Calculated properties

According to HSE06, triclinic SnSr4N4 (P-1) has a calculated E_gap of 1.67 eV. According to HSE06, orthorhombic InS (Pnnm) has a calculated E_gap of 1.32 eV. Experimentally, InS (Pnnm) has a band gap of 2.07 eV (orthorhombic, 4.2 K). At the HSE06 level, orthorhombic CrPrB4 (Pbam) (remark: 4f levels left out) shows a calculated E_gap of 0.00 eV. At the r²SCANh level, rhombohedral Sr6CaHfB6O18 (R-3) shows a calculated E_gap of 6.22 eV. At the r²SCANh level, monoclinic Al2Zn2S5 (P2_1) shows a calculated E_gap of 4.38 eV. According to TASK, rhombohedral Sr3Si9B36C (R3m) has a calculated E_gap of 2.20 eV. According to G0W0 with spin-orbit coupling, hexagonal GaLuO3 (P6_3cm) has a calculated E_gap of 5.02 eV. According to evGW0, orthorhombic AlGa2N3 (Cmc2_1) has a calculated E_gap of 4.60 eV. In experiments on AlGa2N3 (alloy, P63mc), the band gap is 4.09 eV (film, photoluminescence peak). At the HSE06 level, orthorhombic CuGd2KS4 (Cmcm) shows a calculated E_gap of 1.92 eV. At the DD-r²SCANH level, monoclinic Ga4Pr3LaO12 (Pm) (remark: 4f levels left out) shows a calculated E_gap of 6.47 eV. According to HSE06, triclinic Al4SiO8 (P-1) has a calculated E_gap of 6.65 eV. Experimentally, Al4SiO8 (mullite, Pbam) has a band gap of 7.7 eV (single crystal, 2:1-mullite). At the HSE06 level, Ag2Zn2Mo3O12 (P1) shows a calculated E_gap of 3.87 eV. At the HSE06 level, Y4SnN3 (P63/mmc) shows a calculated E_gap of 0.00 eV. At the G0W0 with spin-orbit coupling level, orthorhombic HfCs2O3 (Cmcm) shows a calculated E_gap of 6.18 eV. At the HSE06 level, orthorhombic MgSrBaP2 (Cmc2_1) shows a calculated E_gap of 1.80 eV. According to HSE06, AgInSnSe4 (I-4) has a calculated E_gap of 1.56 eV. Experiment gives AgInSnSe4 (tetragonal) a band gap of 0.94 eV. At the r2SCAN level, orthorhombic In3ZrMg2 (Cmmm) shows a calculated E_gap of 0.00 eV. At the HSE06 level, orthorhombic LaSiH (Cmcm) shows a calculated E_gap of 0.00 eV. At the r2SCAN level, ZrNi5B2 (Immm) shows a calculated E_gap of 0.00 eV. At the r2SCAN level, monoclinic SnInAg5 (C2/c) shows a calculated E_gap of 0.00 eV. At the HSE06 level, rhombohedral Ge4As2Te7 (R-3m) shows a calculated E_gap of 0.33 eV. According to r²SCAN+rVV10, wurtzite-kesterite ZnCu2SiS4 has a calculated E_gap of 2.16 eV. Experimentally, ZnCu2SiS4 (orthorhombic, wurtzite-derived, Pmn21) has a band gap of 3.25 eV. At the HSE06 level, wadsleyite (Mg2SiO4) shows a calculated E_gap of 6.63 eV. As measured, Mg2SiO4 (forsterite, Pnma) has an optical gap of 7.5 eV (single crystal, onset of absorption, possibly excitonic, band gap may be higher, optical transmission). At the r2SCAN level, orthorhombic BaCl2 shows a calculated E_gap of 5.57 eV.